Calculated properties

ordered In<sub>0.6</sub>Al<sub>0.4</sub>P<sub>0.2</sub>As<sub>0.8</sub> (space group R3m, No. 160), (11-20) surface plane, film thickness 4.2 Å by SCAN => E<sub>vac</sub> − E<sub>VBM</sub> 5.59 eV
Cd1 Hg1 S3 Zn1 (space group P3m1, No. 156) by PBEsol => mean atomic volume 23.1 Å³ per atom
Sn2Ge7Si (space group Cm), neutral Ge vacancy (site 6 of 7), 30-atom cell, from the pure elements by SCAN (remark: doubtful: it includes the strain energy of another functional's geometry) => formation enthalpy 2.85 eV
α-Pt<sub>2</sub>Si, (100) surface plane, film thickness 3.9 Å by PBE => work function Φ 5.44 eV; vs observed: Pt2Si (I4/mmm): work function 5.17 eV (photoemission in ultrahigh vacuum)
ordered In<sub>0.2</sub>Ga<sub>0.8</sub>Sb (space group R3m, No. 160), (11-20) surface plane, film thickness 4.5 Å by PBE => surface energy 0.33 J/m^2
As1 Cd1 I1 Zn1 (space group R3m, No. 160), Cu incorporated on the Zn sublattice (Cu<sub>Zn</sub>), 1 of 7 replaced by PBE => theoretical HOMO-LUMO energy gap ΔE<sub>HL</sub> 0.000 eV
Ag2O3 (space group Fdd2), neutral O vacancy (3-fold site), 30-atom cell by PBEsol => average nearest-neighbor outward relaxation at the defect site -0.046 angstrom, largest host-atom relaxation distance 0.707 angstrom
TaCo2 (space group R-3m), neutral Co vacancy (site 2 of 2), under +1% of biaxial strain in the (111) plane, 24-atom cell, Co-rich by PET-OMat-S (machine-learned potential) => formation enthalpy 1.94 eV
Gd1 La1 O3 (space group P3m1, No. 156) by PET-OMat-S+D3(BJ) (machine-learned potential) => mean atomic volume 15.2 Å³ per atom
Ru2N (space group R-3m), (11-20) surface, 4.1 Å film by PBE => mean density of states in a window of roughly ±0.2 eV centred on E<sub>F</sub> 1.108 states/eV per atom
Ga3AlAs4 (space group Cm), (010) surface, 6.1 Å film by SCAN => EA 4.48 eV
Zr2Pt3S2Se8 (space group P-3m1), Br substituting for S, 1 in 6 by vdW-DF => mean density of states in a window of roughly ±0.4 eV centred on E<sub>F</sub> 0.191 states/eV per atom